Simulation summary

## Rh2SbTe2 (space group C2/m)
r2SCAN+rVV10 results
atomic volume: 22 Å^3/atom

## sodium arsenide (space group Fm-3m)
r²SCAN results
atomic volume: 22 Å^3/atom
experimental value: Na3As (P63/mmc): volume = 25.17 Å³/atom (diffraction)

## PbAc2MnO6 (space group P2_1/c)
HSE results
atomic volume: 15 Å^3/atom

## Lu4Bi3 (space group I-43d)
r²SCAN results
atomic volume: 28 Å^3/atom

## MoCl2 (space group C2/m)
r2SCAN+U+rVV10 results
atomic volume: 26 Å^3/atom
experimental value: MoCl2 (Cmce): volume = 24.79 Å³/atom (diffraction)

## ScAu2GaSi (space group I4mm)
r²SCAN results
atomic volume: 18 Å^3/atom

## demicheleite-(Br) (bismuth sulfobromide)
r2SCAN+rVV10 results
atomic volume: 27 Å^3/atom
experimental value: volume = 26.00 Å³/atom (diffraction)

## FeVO4·H2O (space group C2/c)
r2SCAN+U results
atomic volume: 11 Å^3/atom
experimental value: VFeH2O5 (P-1): volume = 10.54 Å³/atom (diffraction)

## vanadium nitride (space group R-3m)
GGA-PBE results
atomic volume: 9 Å^3/atom
experimental value: VN (Fm-3m): volume = 8.79 Å³/atom (diffraction)

## BaCaPb (space group Pnma)
GGA-PBE results
atomic volume: 40 Å^3/atom

## SnVO(PO4) (space group P-1)
r2SCAN+U results
atomic volume: 13 Å^3/atom

## V4C3 (space group C2/c)
r²SCAN results
atomic volume: 10 Å^3/atom